First-principles data

CaSc2Pt3 (P4/mmm, tetragonal), silver on the platinum site (Ag_Pt) (14-fold site), sublattice concentration 1/12
functional: DFT (PBEsol)
remark: doubtful
substitution energy: 1.59 eV

Co4InSe8 (F-43m, cubic), neutral cobalt vacancy defect (Vac_Co), 26-site supercell, all Δμ = 0 relative to the elemental phases
functional: DFT (PBEsol)
formation energy: 2.09 eV

La3FeAl2O9 (P-3m1, trigonal), neutral lanthanum vacancy defect (Vac_La) (site 1 of 2), cell size N_atoms = 45
functional: HSE06 hybrid DFT
remark: doubtful
calculated widest gap near the Fermi level: 2.570 eV

Sc3SiN(100) surface (P4/mbm, tetragonal), 12.1 Å thick film
functional: DFT-LDA
work function: 2.68 eV

YCu2Bi2Te2O4 (I4/mmm, tetragonal), neutral antisite copper on the tellurium sublattice (Cu_Te), cell size N_atoms = 33
functional: r2SCAN+rVV10
density of states within about 0.4 eV of the Fermi level: 0.164 states/eV per atom

Cs5KS6 (Amm2, orthorhombic)
functional: PET-OMAD-S (machine-learned potential)
shear modulus (Hill average): 6.78 GPa
Young's modulus (Hill average): 17.79 GPa
highest zone-centre vibration of the computed cell: 477.4 cm⁻¹
energy of mixing from KS and CsS in the P-62m structure: 0.038 meV/atom
Poisson's ratio (Hill average): 0.312
longitudinal speed of sound in a polycrystal: 2.699 km/s

trivanadium silicide (Fm-3m, cubic)
functional: DFT-LDA
calculated band gap: 0.00 eV
measured: V3Si (Pm-3n): band gap 0 eV (a metal, no gap)

Cs3TaO4(100) surface (I-42m, tetragonal), 6.1 Å thick film
functional: DFT (PBEsol)
ionization energy: 3.93 eV